DFT results

When GeSiS4 in I-4 is calculated with PBEsol (remark: without LO-TO splitting), the maximum zone-center phonon frequency (no LO-TO splitting) is 523 1/cm. When HfSiC2 in P63mc (on the lattice of TiSiC2) is calculated with PBEsol (remark: without LO-TO splitting), the maximum zone-center phonon frequency (no LO-TO splitting) is 946 1/cm. When TiSnBa2O6 in Fm-3m (+1% biaxial strain in the (001) plane) is calculated with PET-OMat-S+D3(BJ) (machine-learned potential) (remark: without LO-TO splitting), the maximum zone-center phonon frequency (no LO-TO splitting) is 719 1/cm. When a two-dimensional crystal of ordered SnS0.5Se0.5 is calculated with WC (remark: without LO-TO splitting), the maximum zone-center phonon frequency (no LO-TO splitting) is 273 1/cm. When stannite HgCu2SiTe4 is calculated with MACE-MPA-0 (machine-learned potential) (remark: without LO-TO splitting), the maximum zone-center phonon frequency (no LO-TO splitting) is 319 1/cm. We ran PBE on BiKO2 in R-3m (at 5 GPa) (remark: without LO-TO splitting) and found that its maximum zone-center phonon frequency (no LO-TO splitting) is 411 1/cm. When CdSr3F8 in Pm-3m is calculated with PBE (remark: without LO-TO splitting), the maximum zone-center phonon frequency (no LO-TO splitting) is 351 1/cm. We ran PBE on layered cesium antimony iodide (+0.8% biaxial strain in the (0001) plane) (remark: without LO-TO splitting) and found that its maximum zone-center phonon frequency (no LO-TO splitting) is 157 1/cm. Measurements on unstrained Cs3Sb2I9 (layered polymorph, P-3m1) find a highest zone-centre phonon of 166.3 cm⁻¹ (powder, 300 K, Raman spectroscopy). We ran PET-OMAD-S (machine-learned potential) on ordered Sn0.25Si0.75 in P3m1 (+1.6% uniaxial strain along [11-20]) (remark: without LO-TO splitting) and found that its maximum zone-center phonon frequency (no LO-TO splitting) is 441 1/cm. We ran CHGNet 0.3.0 (machine-learned potential) on Th2SbN2 in I4/mmm (-3% biaxial strain in the (001) plane) (remark: without LO-TO splitting) and found that its maximum zone-center phonon frequency (no LO-TO splitting) is 422 1/cm. We ran r²SCAN+D3(BJ) on ordered Sc0.5In0.5N in Pmn2_1 (+2.4% uniaxial strain along [001], other dimensions held) (remark: without LO-TO splitting) and found that its maximum zone-center phonon frequency (no LO-TO splitting) is 619 1/cm. When ordered Mg0.5Cd0.5S0.5Se0.5 in R3m is calculated with PET-OMat-S (machine-learned potential) (remark: without LO-TO splitting), the maximum zone-center phonon frequency (no LO-TO splitting) is 323 1/cm.